At the DFT-PBEsol level, SrN [C2/m] shows a V/N of 21 Å³/atom.
At the DFT-r2SCAN level, Cu2AlS3 [Cm] shows a V/N of 18 Å³/atom.
At the SevenNet-0 (machine-learned potential) level, Ti5Cu [Cmmm] shows a V/N of 16 Å³/atom.
According to DFT-r2SCAN, ScCu2AlGa2 [Cccm] has a V/N of 15 Å³/atom.
At the DFT-r2SCAN level, SnTiO3 [P21/m] shows a V/N of 15 Å³/atom.
At the PET-OMat-S (machine-learned potential) level, RhPt [I41/amd] shows a V/N of 15 Å³/atom.
At the PET-OMat-S (machine-learned potential) level, La2Cu3Ga6 [P-62m] shows a V/N of 19 Å³/atom.
According to HSEsol, Y4BSe3 [Cmmm] has a V/N of 22 Å³/atom.
At the rev-vdW-DF2 level, SiGe3S4Se4 [P1] shows a V/N of 26 Å³/atom.
According to DFT-PBEsol, TiVMoCo [P4mm] has a V/N of 13 Å³/atom.
According to DFT-PBEsol, NbAuAl [P-6m2] has a V/N of 17 Å³/atom.
At the DFT-r2SCAN level, MnFe3Pt4Ni5 [Cm] shows a V/N of 13 Å³/atom.
At the DFT-PBEsol level, PrMnGe [P4/nmm] shows a V/N of 19 Å³/atom.
At the MACE-MPA-0 (machine-learned potential) level, Zr4ZnIn [C2/m] shows a V/N of 22 Å³/atom.
At the optPBE-vdW level, Ag2HgSnS2Se2 [P1] shows a V/N of 27 Å³/atom.
At the DFT-PBEsol level, Cs2CaCl2I2 [I4/mmm] shows a V/N of 39 Å³/atom.
According to rev-vdW-DF2, Hf2Ti2Te5SSe2 [P1] has a V/N of 27 Å³/atom.
According to DFT-r2SCAN, VB [I41/amd] has a V/N of 9 Å³/atom. As measured, VB (Cmcm) has a volume of 9.16 Å³/atom (295 K, diffraction).
According to DFT-HSE06, CdZnSeTe [Cc] has a V/N of 29 Å³/atom.
According to SCAN+rVV10, Zn3SnSe4 [I-42m] has a V/N of 26 Å³/atom.
At the PET-OMat-S (machine-learned potential) level, Ta6FeIr [Pm-3] shows a V/N of 17 Å³/atom.
According to SevenNet-0 (machine-learned potential), Ti2V3Si4 [P21/c] has a V/N of 14 Å³/atom.
At the DFT-r2SCAN level, Ti2PtAgAl2 [P-6m2] shows a V/N of 16 Å³/atom.
At the r2SCAN+D3(BJ) level, BaMo2F8 [Immm] (remark: not the ground state) shows a V/N of 14 Å³/atom.